BN (F-43m), -1.5% uniaxial strain along [110] by GW (G0W0@PBE) => calculated minimum direct band gap 10.81 eV; vs experiment: BN (hexagonal (layered), P63/mmc): smallest direct gap 6.42 eV (film, 300 K, photocurrent excitation spectroscopy)
Ti₂VC₃ (I4/mmm, no. 139) by DFT (PBEsol) => atomic volume 9.5 A^3/atom
double perovskite Ba2MgWO6 (Fm-3m), at 5 GPa by HSE06@PBE => calculated bandgap 4.74 eV
TiSiC2 (P3m1) by MACE-MPA-0 (machine-learned potential) => bulk modulus 155 GPa
galena (PbS) (Fm-3m, no. 225) by DFT (PBEsol) => bulk modulus 60 GPa; vs experiment: bulk modulus 62.8 GPa (rocksalt (B1))
Ir3Pt (P-6m2) by DFT (PBEsol) => electronic DOS in a window of about ±0.2 eV centered on the Fermi energy 1.351 states/eV per atom, average band velocity magnitude at EF 4.225 10⁵ m/s, direction-averaged Drude plasma frequency 7.636 eV, in-plane Drude plasma frequency 7.636 eV, intraband plasma frequency ωp (E ∥ c) 7.637 eV, direction-averaged ρλ 4.444 10⁻¹⁶ Ω m²
ZnAl2O4 spinel (Fd-3m) by rigid-ion Morse (force field) => max. Γ phonon freq. (computed cell) 959.4 cm⁻¹
fluorite-type LaH₂, -1% biaxial strain parallel to (001) by r2SCAN meta-GGA => atomic volume 15.0 A^3/atom; vs experiment: unstrained LaH2 (Fm-3m): volume 15.09 Å³/atom (diffraction)
LiPd (P-6m2, no. 187) by DFT (PBEsol) => electronic DOS in a window of about ±0.2 eV centered on the Fermi energy 0.324 states/eV per atom, average band velocity magnitude at EF 7.491 10⁵ m/s, VRH shear modulus G 38.76 GPa, Hill Young's modulus EH 102.1 GPa, C11 189.0 GPa, C12 91.91 GPa
AgCd (Pm-3m, no. 221), +2.4% strain applied along the [111] axis by DFT (PBEsol) => atomic volume 18.3 A^3/atom; vs experiment: unstrained AgCd (Pm-3m): volume 18.46 Å³/atom (diffraction)
TiRu3Ta2 (P-3m1) by DFT (PBEsol) => crystal density 13.11 g/cm^3, average nearest-neighbor distance ⟨dNN⟩ 2.673 Å, lattice parameter a 4.398 Å, lattice constant c 5.391 Å, mean distance between the tantalum site and the 8 closest atoms 2.696 Å
zinc-blende ZnSe (F-43m) by DFT-LDA => calculated minimum direct band gap 1.357 eV; vs experiment: band gap 2.67 eV (zincblende)